* hexagonal Hf3Ru3BiAsP (P-6), under an applied pressure of 2.5 GPa: PBEsol volumetric change -1.298 %
* Mg5ZnO6 (C2/m), -2.4% uniaxial strain along [100]: PBEsol directionally averaged hole effective mass (harmonic mean) 1.721 m0, elastic strain energy 4.645 meV per atom, σ_uniaxial (tensile > 0) -6.660 GPa
* orthorhombic InTaO4 (Cmmm): PET-MAD-S 1.6 (machine-learned potential) volume per atom 12.3 Å³ per atom [experiment: InTaO4 (P2/c): volume 11.98 Å³/atom (diffraction)]
* AgLi5AlSn (R3m): PET-OMat-S (machine-learned potential) polycrystalline shear modulus in the Voigt-Reuss-Hill approximation 21.82 GPa, modulus of elasticity (Hill average) 54.44 GPa, second-order elastic constant C11 77.53 GPa, second-order elastic constant C12 19.98 GPa, second-order elastic constant C13 10.33 GPa, second-order elastic constant C33 87.40 GPa
* Ga5As2Sb3 (R3m), +1% biaxial strain in the (0001) plane: PBEsol ε_⊥ (normal to the (0001) plane) -0.515 %
* SnGeSSe, nanosheet, under an in-plane biaxial strain of +1%: LDA mean nearest-neighbor separation 2.521 angstrom, vertical height h between the lowest and highest atoms 2.614 angstrom, distance from tin to the closest atom in its first coordination shell 2.541 angstrom, maximum first-shell bond length around tin 2.781 angstrom
* W3Mn3Pt2 (P-6m2): PBE near-Fermi-level density of states (DOS, window half-width ≈ 0.2 eV) 0.933 states/eV per atom
* trigonal Ag2InSn (P3m1), -1% biaxial strain parallel to (0001): PBEsol elastic strain energy 0.961 meV per atom, average in-plane stress (tensile positive) -0.793 GPa
* CsCl-type MgPd (Pm-3m), uniaxially strained by +2% along [001]: r2SCAN volume per atom 15.6 Å³ per atom [experiment: unstrained MgPd (Pm-3m): volume 15.78 Å³/atom (diffraction)]
* tetragonal HfSnSiGeO8 (I-4m2): SevenNet-0 (machine-learned potential) E_f -2.37 eV/atom
* trigonal Y2InN3 (P-3m1), uniaxially strained by -2% along [0001]: PBE elastic strain energy 5.003 meV per atom, σ_uniaxial (tensile > 0) -5.420 GPa
* FePt3Ni2 (Pmmm), +0.5% biaxial strain in the (001) plane: PET-OMat-S (machine-learned potential) elastic strain energy 0.758 meV per atom, average in-plane stress (tensile positive) 1.784 GPa
* hexagonal CrMoN2 (P63/mmc), +2.4% biaxial strain parallel to (0001): r2SCAN volume per atom 9.3 Å³ per atom
* rhombohedral LaBiFe2O6 (R3), +1% biaxial strain parallel to (0001): PBE net magnetic moment μ 0.00 Bohr magnetons per atom
* trigonal Hg2SeTe (P3m1), +3% [11-20] uniaxial strain, lateral dimensions fixed: PBEsol mean nearest-neighbor separation 2.718 angstrom, distance from mercury to the closest atom in its first coordination shell 2.677 angstrom, maximum first-shell bond length around mercury 2.844 angstrom
* monoclinic As2Se3 (C2/m): HSE06 computed lowest direct band-gap energy E_dir 1.113 eV [experiment: As2Se3 (phase not stated): smallest direct gap 2.2 eV (single crystal, optical absorption and photoconduction)]